Task: estimate the LDA result for Co₃FeLi₄O₈ (R3̄m).
Answer: highest spin magnetic moment among all atomic sites 1.023 μ_B

As measured, unstrained TiBaO3 (P4mm) has a band gap of 3.23 eV.
Task: estimate the GW (G0W0 from PBE) result for tetragonal TiBaO₃ (P4mm) (biaxially strained by +1% in the (100) plane, cell otherwise fixed).
Answer: theoretical E_g 3.34 eV

Task: estimate the PBE+U result for MnNaO₂ (P1̄) (uniaxial [001] strain of +1%).
Answer: net magnetic moment μ 0.00 μB per atom

In experiments on MgF2 (P42/mnm), the highest zone-centre phonon is 511.2 cm⁻¹ (rutile, single crystal, 300 K, Raman spectroscopy).
Q: What does LDA give for sellaite (MgF₂) (remark: without LO-TO splitting)?
A: The highest phonon wavenumber at q = 0 (without LO–TO splitting) is 525 cm-1.

Task: estimate the PET-OMAD-S (machine-learned potential) result for cubic SnCsBr₃ (Pm3̄m) (+1% equibiaxial strain in (110)).
Answer: E_strain 0.798 meV per atom and average in-plane stress (tensile positive) 0.334 GPa

Q: What does LDA (VWN) give for hexagonal Gd2O3 (P-3m1) (-0.5% biaxial strain in the (0001) plane) (remark: doubtful: it includes the strain energy of another functional's geometry)?
A: The E_strain is -1.742 meV per atom.

Q: What does r2SCAN+rVV10 give for GeBi2Ga2Te7 (P3m1) (at 3 GPa) (remark: doubtful: two programs disagree under rev-vdW-DF2)?
A: The c is 22.96 angstrom.

Task: estimate the PET-OMAD-S (machine-learned potential) result for Sn₄AgAu₃ (R3).
Answer: elastic tensor component C44 21.15 GPa, ν_VRH 0.385, longitudinal acoustic velocity (polycrystalline average) 3.057 km/s, transverse sound velocity v_t of the polycrystalline aggregate 1.324 km/s and elastic Debye temperature θ_D 161.1 K

Q: What does PBE give for IrMo₂ (Fm3̄m) (at the lattice parameters of Mo₂Co)?
A: The mean NN distance is 2.483 angstrom and the mean Ir-site bond distance (CN = 8) is 2.483 angstrom.

Task: estimate the PBE result for MoCrC₂ (R3̄m) (-1% equibiaxial strain in (0001)).
Answer: cell volume per atom 9.5 Å³/atom

Q: What does PBE+D3(BJ) give for LiHS (Pmc21) (-3% uniaxial strain along [010])?
A: The theoretical minimum direct energy gap is 3.450 eV.

Q: What does MACE-MPA-0 (machine-learned potential) give for Al₃Ga₃N₅As (Cm) (-1% equibiaxial strain in (001))?
A: The cell volume per atom is 12.6 Å³/atom.

Q: What does LDA give for a sheet of NiPS₃ (remark: doubtful)?
A: The lattice parameter a is 5.666 angstrom, the mean NN distance is 2.094 angstrom, the vertical distance between the top and bottom atoms is 2.866 angstrom, the minimum distance from Ni to its nearest neighbors is 2.326 angstrom and the maximum distance from Ni to its first-shell neighbors is 2.326 angstrom.

Task: estimate the PBE result for a sheet of WSe₂ (+2% in-plane biaxial strain).
Answer: E_strain 10.60 meV per atom and mean normal membrane stress (tension positive) 2.616 N/m

Task: estimate the SevenNet-l3i5 (machine-learned potential) result for a sheet of SnSeTe.
Answer: average in-plane Young's modulus of the sheet 19.79 N/m

Task: estimate the MS2 result for Heusler AlTiNi₂ (remark: doubtful: it includes the strain energy of another functional's geometry).
Answer: ΔH_f -0.60 eV atom⁻¹

Q: What does PBE+U give for VMn₂BiO₇ (Cm) (biaxially strained by +2% in the (001) plane, cell otherwise fixed)?
A: The highest spin magnetic moment among all atomic sites is 3.902 μ_B.

Task: estimate the PBE result for InAlN2 (P3m1) (+1% uniaxial strain along [0001]) (remark: without LO-TO splitting).
Answer: highest phonon wavenumber at q = 0 (without LO–TO splitting) 680 cm-1

Q: What does PET-OMat-S (machine-learned potential) give for Zn₄PtFeMn₂ (Pmmm) (remark: without LO-TO splitting)?
A: The highest phonon wavenumber at q = 0 (without LO–TO splitting) is 241 cm-1.

Task: estimate the HSE06 result for FePI (Pmn21) (on the lattice of FeAsI).
Answer: theoretical minimum direct energy gap 1.492 eV

Task: estimate the PBE result for Ni5CuBi2 (Amm2).
Answer: cell volume per atom 14.6 Å³/atom

Q: What does PET-OMat-S (machine-learned potential) give for a sheet of NiI2 (remark: not the ground state; without LO-TO splitting)?
A: The highest phonon wavenumber at q = 0 (without LO–TO splitting) is 159 cm-1.

Q: What does r2SCAN give for Ru₂PbSrO₆ (I4̄2m) (remark: doubtful: it includes the strain energy of another functional's geometry)?
A: The ΔH_f is -1.62 eV atom⁻¹.

In experiments on SiC (51-layer polytype, R3m), the volume is 10.34 Å³/atom (diffraction).
Q: What does LDA give for SiC (P3m1)?
A: The cell volume per atom is 10.4 Å³/atom.